Computed values

Y4B (P2/m) by r2SCAN meta-GGA => calculated band gap 0.00 eV
Ga$_{6}$B (R$\bar{3}$m, #166) by r2SCAN meta-GGA => E$_{form}$ 0.19 eV atom⁻¹
CdGaBiSe (P6$_{3}$mc, #186) by r2SCAN+rVV10 => volume 29.9 Å3/atom
tenorite (CuO) by HSE06 hybrid DFT => volume 10.8 Å3/atom; vs measured: volume 10.11 Å³/atom (diffraction)